Crystal; Space group; System; Functional; Remark; Result; experiment
lithium orthothiophosphate; I-42m, tetragonal; -; r2SCAN+rVV10; -; volume 19.2 Å³ per atom; -
GaLa3OS5; Pnma, orthorhombic; -; HSE06; -; "computed least direct gap 2.01 eV; computed band gap with spin-orbit coupling 1.99 eV"; band gap 2.3 eV (diffuse reflectance)
Ti2Ge3Si; C2221; dilute P solute; r2SCAN; -; "heat of solution of P -0.71 eV; heat of solution of P at saturation 0.59 eV; change of volume by one atom of P -1.1 Å³"; -
Pr2Zn; I4/mmm; -; r2SCAN; -; volume 29.2 Å³ per atom; -
Ti13O22; Cmce, orthorhombic; (111) surface; r2SCAN; -; surface energy 1.01 J/m²; -
GdVO4; I41/a; -; r2SCAN; -; "largest atomic moment 6.89 μB; magnetisation 0.00 T; lead of parallel spins over the best other order -1 meV per magnetic atom"; -
ZrGdP; I4/mmm, tetragonal; -; r2SCAN; -; volume 21.3 Å³ per atom; -
Ti6Co5; Cmmm; -; r2SCAN; -; "density 6.26 g/cm³; energy above competing phases 101 meV/atom; cohesive energy 4.97 eV/atom; states at Fermi level 0.70 per eV per atom"; -
In2AsSe; P4/mmm, tetragonal; -; r2SCAN+rVV10; -; "density 6.81 g/cm³; energy above competing phases 80 meV/atom; cohesive energy 3.19 eV/atom; states at Fermi level 0.21 per eV per atom"; -
ZnLi6O4; P42/nmc, tetragonal; point defect N_{O}; r2SCAN+rVV10, against HSE06's band edges; -; "defect's deepest level, from the nearer band edge 2.69 eV; defect's donor level, below the conduction-band bottom 4.49 eV; dopant acceptor level above the valence-band top 2.69 eV"; -
SnTaTi2; Cmcm, orthorhombic; -; r2SCAN; -; bulk modulus 144 GPa; -
Cu3Sm3Sb4; I-43d, cubic; -; HSE06; -; formation energy -0.93 eV per atom; -
ZrHf4N6; Cmcm, orthorhombic; (001) surface; r2SCAN; -; surface energy 1.61 J/m²; -
indium tellurate; P321, trigonal; -; r2SCAN; -; magnetic moment 0.00 μB per atom; -
Ta3GeC2; P63/mmc; -; r2SCAN; -; volume 13.1 Å³ per atom; -
Sn8InFe7Cu16Se32; I-42m, tetragonal; -; r2SCAN; the magnetic order is undecided; magnetic moment 0.06 μB per atom; -
thulium sesquisulfide; P21/m, monoclinic; point defect Sr_{Tm}; r2SCAN, against HSE06's band edges; 4f levels left out; "defect's acceptor level, above the valence-band top 0.20 eV; defect's deepest level, from the nearer band edge 0.20 eV"; -
B2 CoGa; Pm-3m; -; PBEsol; -; "shear modulus 80 GPa; Young's modulus 213 GPa"; -
Mo4Pr2O15; P-1, triclinic; (001) surface; r2SCAN; on (001), next to Mo, O and Pr; energy of H2's fragments side by side in r2SCAN 1.20 eV; -
In3CuNd2; P3m1, trigonal; -; r2SCAN; 4f moments left out; magnetic moment 0.00 μB per atom; -
GdLa2O3; P-3m1, trigonal; -; r2SCAN; -; "largest atomic moment 6.89 μB; magnetisation 0.00 T; size of the spin polarisation at Fermi level 0.00 %; lead of parallel spins over the best other order -12 meV per magnetic atom"; -
Sc6GeSe5; C2/m, monoclinic; -; r2SCAN+rVV10; -; "shear modulus 52 GPa; Young's modulus 130 GPa"; -
RuCoSrO5; P21/c, monoclinic; -; r2SCAN+U; -; formation energy -1.76 eV per atom; -
Sr5O4; I4/m; (001) surface; r2SCAN; -; surface energy 0.41 J/m²; -